At the LDA level, Ba2CuO3 [Immm] shows an electronic density of states near the Fermi level (within about 0.2 eV) of 0.118 states/eV per atom.
According to PBEsol, Sn₂Pb₃SeTe₄ [Imm2] has a cell volume per atom of 31.5 Å3/atom.
According to PBEsol, NaLiBa2Nb4O12 [I4/mmm] (at 6 GPa) has an electronic density of states near the Fermi level (within about 0.4 eV) of 0.170 states/eV per atom.
According to PBEsol, ZrFe₆Ge₄ [R3̄m] (spins parallel) has a lattice constant a of 4.960 Å, a c-axis lattice parameter of 19.73 Å, a volumetric mass density of 8.494 g/cc and an average nearest-neighbor distance of 2.448 Å. Experimentally, ZrFe6Ge4 (R-3m) has a = 5.076, c = 20.086 Å (powder X-ray diffraction).
At the r2SCAN level, MgGeAl₂In₂O₈ [Cm] shows a cell volume per atom of 11.4 Å3/atom.
At the PBEsol level, Au₃Y₂Si [Pmm2] shows a cell volume per atom of 20.3 Å3/atom.
According to TPSS, LiS [P63/mmc] (+3% biaxial strain in the (0001) plane) has an effective mass of electrons of 0.59 m₀.
At the PBEsol level, AlPd₃ [Pm3̄m] shows a volumetric mass density of 10.09 g/cc, an average nearest-neighbor distance of 2.721 Å, a lattice constant a of 3.849 Å and a mean bond length between the Pd site and its 12 nearest neighbours of 2.721 Å.
According to HSE06, Sc₂Ca₆O [Fm3̄m] has a calculated VBM–CBM gap of 0.00 eV.
At the MACE-MPA-0 (machine-learned potential) level, Al₄RhCo₅WTi [Pmmm] (remark: without LO-TO splitting) shows a maximum zone-center phonon frequency (no LO-TO splitting) of 342 cm-1.
According to PBEsol+SOC, GeSi₃C₃Sn [P3m1] (-3% uniaxial strain along [0001]) has an electronic density of states near the Fermi level (within about 0.4 eV) of 0.112 states/eV per atom.
According to SG4, Zn₂Hg₄MgS₇ [Imm2] has a calculated VBM–CBM gap of 0.40 eV.
At the TASK level, Ga₃Al₃S₆TeSe₂ [Cm] (+3% biaxial strain in the (001) plane, other dimensions held) (remark: doubtful) shows an effective mass of electrons of 0.50 m₀.
According to r2SCAN, B₂NAs [Cm] has a calculated VBM–CBM gap of 0.00 eV.
According to HSEsol+SOC, ZnCu₂GeS₂Te₂ [C2] (+2.4% biaxial strain in the (001) plane) has a calculated VBM–CBM gap of 0.88 eV.
According to MACE-MPA-0 (machine-learned potential), Al₂B₆N₅P₃ [P3m1] has a cell volume per atom of 9.4 Å3/atom.
At the LDA level, FeNa₂H₄ [Fmmm] (spins parallel) shows a net magnetization of 0.12 Bohr magnetons per atom.
At the PET-OMat-S (machine-learned potential) level, CuCoW [I4mm] shows a C11 of 200.9 GPa, a C12 of 254.6 GPa, a C13 of 193.2 GPa, a C33 of 265.2 GPa and a C44 of 110.6 GPa.
At the EV93 level, Ir₂NiSe₄ [C2/m] shows an electronic density of states near the Fermi level (within about 0.2 eV) of 0.772 states/eV per atom.
At the r2SCAN+SOC level, Mg₃S₂Se [R3m] shows a heat of formation of -1.59 eV per atom.
At the TASK level, Ir₂SrSi₂ [I4/mmm] (+3% uniaxial strain along [100], other dimensions held) shows an electronic density of states near the Fermi level (within about 0.2 eV) of 0.221 states/eV per atom.
At the PBEsol level, La2CuAu3Sn4 [P-4m2] (+1.6% biaxial strain in the (110) plane) shows a cell volume per atom of 23.6 Å3/atom.
According to revTPSS, D022 Al₃Nb (+1% biaxial strain in the (110) plane) has an electronic density of states near the Fermi level (within about 0.2 eV) of 0.165 states/eV per atom, a mean Fermi velocity ⟨vF⟩ of 2.892 10⁵ m/s, a strain energy Es of 3.212 meV per atom and a direction-averaged in-plane stress σip (positive for tension) of 3.321 GPa.
At the MACE-MPA-0 (machine-learned potential) level, FeY₂BiO₆ [R3] (remark: not the ground state) shows a B0 of 135 GPa.
At the MACE-MPA-0 (machine-learned potential) level, MgAg2GeSe4 [C2] shows a cell volume per atom of 26.7 Å3/atom.
According to PBEsol+SOC, Al₄Mn [I4/m] has a calculated VBM–CBM gap of 0.00 eV.
According to r2SCAN, SnSr₂O₄ [P4₂/ncm] (+3.6% biaxial strain in the (001) plane, other dimensions held) has an average nearest-neighbor distance of 2.199 Å, a shortest O nearest-neighbour distance of 2.059 Å and a longest O–neighbour distance in the first coordination sphere of 2.146 Å.
At the r2SCAN+rVV10 level, 1T-TiTe₂ [P3̄m1] (+0.5% uniaxial strain along [11-20]) shows an electronic density of states near the Fermi level (within about 0.2 eV) of 0.418 states/eV per atom and a mean Fermi velocity ⟨vF⟩ of 4.049 10⁵ m/s.
At the HSE06 level, AgRu₅Mo₄ [C2/m] (remark: doubtful: it includes the strain energy of another functional's geometry) shows a heat of formation of 0.17 eV per atom.
At the r2SCAN level, HgCdBeTe₃ [Cm] shows an aggregate shear-wave velocity VS of 1.750 km s⁻¹ and a Debye temperature ΘD from the average sound velocity of 186.4 K.
At the HSE06 level, Sn₄Ca₂Se₃S₃ [P2/m] shows a calculated direct band gap of 0.775 eV and a harmonic average of the effective mass of holes over crystal directions of 0.196 m₀.
According to PBEsol, ZnB2O4 [I4/m] has a harmonic average of the effective mass of holes over crystal directions of 2.152 m₀, a Voigt–Reuss–Hill shear modulus of 49.26 GPa, a Young's modulus (Voigt–Reuss–Hill average) of 115.8 GPa, a C11 of 100.1 GPa and a C12 of 8.03 GPa.